r²SCAN predicts that ScZnInO4 [Imma] has a volume per atom of 12.3 Å³/atom.
GFN1-xTB (tight binding) gives GeSi9 [I-4] a volume per atom of 22.2 Å³/atom.
HSE predicts that TiCoBi [F-43m] has a volume per atom of 17.5 Å³/atom.
r²SCAN predicts that LaLuO3 [Pnma] (biaxial ε∥ = +1%, (001) plane) has a volume per atom of 14.8 Å³/atom.
GGA-PBEsol gives CaCdSn3O8 [Cm] a volume per atom of 13.7 Å³/atom.
GGA-PBEsol predicts that RhGaS [Pmn2_1] (+2% [010] uniaxial strain) has a volume per atom of 15.9 Å³/atom.
r2SCAN+rVV10 predicts that K2LiScI2Br4 [I4/m] (biaxial ε∥ = +1.5%, (110) plane) has a volume per atom of 31.7 Å³/atom.
r²SCAN gives K2PdS2 [Immm] a volume per atom of 24.2 Å³/atom.
TM gives In2SbTe [P4/mmm] a volume per atom of 28.0 Å³/atom.
MACE-MPA-0 (machine-learned potential) gives MgY2InO [P4/mmm] a volume per atom of 22.8 Å³/atom.
r²SCAN gives Cd5S3Se2 [R3m] a volume per atom of 26.7 Å³/atom.
PET-OMAD-S (machine-learned potential) gives In4AlSb2P3 [Cm] a volume per atom of 27.5 Å³/atom.
BEEF-vdW gives FrRhF6 [R-3] a volume per atom of 19.9 Å³/atom.
PET-OMAD-S (machine-learned potential) gives CN [Pnnm] a volume per atom of 6.2 Å³/atom.
In experiments on Mg2SiO4 (Fd-3m), the volume is 9.36 Å³/atom (diffraction). r²SCAN gives gamma-Mg2SiO4 a volume per atom of 9.3 Å³/atom.
PET-MAD-S 1.6+D3(BJ) (machine-learned potential) gives YAgS2 [P3m1] a volume per atom of 23.0 Å³/atom.
LDA+U gives LaCuOTe [P4/nmm] a volume per atom of 19.2 Å³/atom.
r2SCAN50 predicts that GaAl3As2Sb2 [Cm] has a volume per atom of 25.0 Å³/atom.
PBEsol+D3 predicts that BSiPN4 [R3] (biaxial ε∥ = +4.5%, (10-10) plane) has a volume per atom of 12.8 Å³/atom.
r²SCAN predicts that L21 NbCo2Al has a volume per atom of 13.1 Å³/atom.
r2SCAN+SOC gives K2H2Te [C2/c] a volume per atom of 27.5 Å³/atom.
r²SCAN predicts that Ag3InGa2O6 [C2/m] has a volume per atom of 12.9 Å³/atom.
Experiment gives YO2 (P21/c) a volume of 17.16 Å³/atom (diffraction). r²SCAN predicts that YO2 [C2/m] has a volume per atom of 12.9 Å³/atom.
rVV10 gives NbMoSeTe3 [P3m1] (biaxial ε∥ = -3%, (0001) plane) a volume per atom of 25.0 Å³/atom.
GAM predicts that ZnHfN2 [R-3m] has a volume per atom of 11.5 Å³/atom.
GGA-PBEsol predicts that CsLuSe2 [P6_3/mmc] has a volume per atom of 29.9 Å³/atom.
r2SCAN+rVV10 predicts that Cd6STe5 [C222] has a volume per atom of 32.8 Å³/atom.
GGA-PBEsol gives ordered Sn0.25Si0.75 [P-4m2] (P = 1 GPa) a volume per atom of 22.9 Å³/atom.
HSE predicts that Sb3AlN3P [P3m1] has a volume per atom of 18.7 Å³/atom.
EAM (force field) predicts that WPt2Ni [Pmmm] has a volume per atom of 14.6 Å³/atom.
In the lab, unstrained ZnS (P63mc) shows a volume of 19.81 Å³/atom (diffraction). r²SCAN predicts that ZnS [P3m1] (+0.8% biaxial strain in the (0001) plane) has a volume per atom of 19.8 Å³/atom.
r2SCAN+D3(BJ)-ATM predicts that MgScAu2Si2 [P-6m2] has a volume per atom of 17.3 Å³/atom.